Calculated properties

| formula | symmetry | case | lab value | theory | remark | result |
|---|---|---|---|---|---|---|
| Rb2LaYO4 | P2/m | - | - | DFT-PBEsol | - | polycrystalline transverse sound velocity 2.840 km s⁻¹; elastic-constant Debye temperature T_D 359.0 K |
| RbYBiH | No. 160 | - | - | PET-OMAD-S (machine-learned potential) | - | compression modulus 15 GPa |
| Ti3RuRh2 | P4/mmm | - | - | PET-OMat-S (machine-learned potential) | without LO-TO splitting | highest-frequency Γ mode without LO–TO splitting 275 cm^-1 |
| L12 Pt3Ag | No. 221 | uniaxial strain ∥ [111]: +2.25% | unstrained Pt3Ag (Pm-3m): volume = 14.83 Å³/atom (diffraction) | PET-MAD-S 1.6 (machine-learned potential) | - | V/N 15.8 Å3/atom |
| SrLaAg2Si2 | No. 51 | - | - | r²SCAN+rVV10 | doubtful: it includes the strain energy of another functional's geometry | ΔE_f -0.50 eV/atom |
| Pt2Al3 | No. 164 | [0001]–[1-100] shear strain: +0.75% | - | HSE03 | - | mean density of states in a window of roughly ±0.2 eV centred on E_F 0.157 states/eV per atom |
| ZrSiC2 | No. 115 | - | - | PET-MAD-S 1.6 (machine-learned potential) | - | C44 53.78 GPa; Poisson's ratio (Voigt–Reuss–Hill average) 0.344; polycrystalline P-wave velocity 7.432 km s⁻¹; polycrystalline transverse sound velocity 3.620 km s⁻¹; elastic-constant Debye temperature T_D 512.5 K |
| Hf2Fe7 | No. 12 | - | - | DFT-PBEsol | - | lattice parameter a 4.730 Å; b lattice parameter 8.206 Å; lattice parameter c 6.178 Å; volumetric mass density 10.72 g/cm³; avg. NN distance r_NN 2.483 Å; lattice parameter β (conventional cell) 104.9 ° |